Simulation summary

## trigonal HfSn₃S₃Se₅ in P3m1
SevenNet-0+D3(BJ) (machine-learned potential) results
lowest ω_opt(Γ) (< 0 if imaginary): 12.54 1/cm

## γ-Si₃N₄ in Fd3̄m, +0.8% strain applied along the [001] axis
DFT-PBEsol results
lowest ω_opt(Γ) (< 0 if imaginary): 306.4 1/cm
Tr(κL)/3 at 300 K: 113.9 W/(m·K)
lattice thermal conductivity κ⊥ (normal to c) at 300 K: 114.5 W/(m·K)
c-axis lattice thermal conductivity at 300 K: 112.8 W/(m·K)
average lattice thermal conductivity of the isotopically pure crystal at 300 K: 117.2 W/(m·K)
observed: unstrained Si3N4 (P63/m): thermal conductivity = 69 W/(m K) (in the basal plane, 300 K); unstrained Si3N4 (phase not stated): thermal conductivity = 29 W/(m K) (ceramic); unstrained Si3N4 (β, P63/m): thermal conductivity = 180 W/(m K) (along c, from thermal diffusivity)

## tetragonal LaMo₂Si₂C in P4/mmm, +0.8% strain applied along the [110] axis
DFT-PBEsol results
lowest ω_opt(Γ) (< 0 if imaginary): 124.4 1/cm

## orthorhombic YNi₃Zn₂ in Cmmm
PET-OMat-S (machine-learned potential) results
lowest ω_opt(Γ) (< 0 if imaginary): 95.73 1/cm